Task: estimate the HSE12s result for the Pt-Ag-Cu compound Pt3Ag2Cu (P-3m1, trigonal) (-2% strain applied along the [11-20] axis).
Answer: near-Fermi-level density of states (DOS, window half-width ≈ 0.2 eV) 0.304 states/eV per atom, strain energy 5.045 meV per atom and σ_uniaxial (tensile > 0) -5.572 GPa

Q: What does LDA+SOC give for La3AlO (lanthanum aluminum oxide) (Pm-3m, cubic) (shear strain of +1.12% between the [110] and [001] directions)?
A: The near-Fermi-level density of states (DOS, window half-width ≈ 0.2 eV) is 0.660 states/eV per atom.

Task: estimate the HISS result for the Zr-Al compound Zr2Al (I4/mcm, tetragonal) (with the lattice vectors of Zr2Si).
Answer: near-Fermi-level density of states (DOS, window half-width ≈ 0.2 eV) 0.661 states/eV per atom

Q: What does r2SCAN meta-GGA give for Cd2Ga2O5 (cadmium gallium oxide) (R3m, rhombohedral) (with the lattice vectors of Cd2In2O5) (remark: without LO-TO splitting)?
A: The highest Γ-point phonon frequency is 511 cm⁻¹.

In experiments on GeO2 (P42/mnm), the volume is 9.21 Å³/atom (diffraction).
Task: estimate the DFT (PBEsol) result for argutite (GeO2).
Answer: cell volume per atom 9.4 Å3/atom

Q: What does HSE06 hybrid DFT give for InRhF6 (indium rhodium fluoride) (R-3, rhombohedral)?
A: The cell volume per atom is 13.8 Å3/atom.

Task: estimate the DFT (PBEsol) result for the La-Y-Au-Pd compound LaYAuPd (F-43m, cubic).
Answer: lowest Γ-point phonon frequency excluding acoustic modes (imaginary reported as negative) 35.94 cm⁻¹

Q: What does HSE06+D3(BJ) give for Cl3ISb4Se4 (Cm, monoclinic)?
A: The cell volume per atom is 28.1 Å3/atom.

When unstrained Fe3Si (Fm-3m) is measured, the band gap is 0 eV (metallic, no gap).
Q: What does HSE06 hybrid DFT give for Fe3Si (Fm-3m) (-1.2% uniaxial strain along [110])?
A: The calculated band gap is 0.00 eV.

Q: What does DFT (PBEsol) give for CILaN2 (P21/m, monoclinic)?
A: The θD from the mean sound velocity is 327.4 K.

Q: What does PET-MAD-S 1.6 (machine-learned potential) give for Lu2SbTe (R3m, rhombohedral)?
A: The lowest Γ-point phonon frequency excluding acoustic modes (imaginary reported as negative) is 90.96 cm⁻¹.

Task: estimate the r2SCAN+rVV10 result for the Ta-Nb-Co compound TaNbCo6 (Fm-3m, cubic) ((110) plane strained biaxially by +3%).
Answer: cell volume per atom 12.1 Å3/atom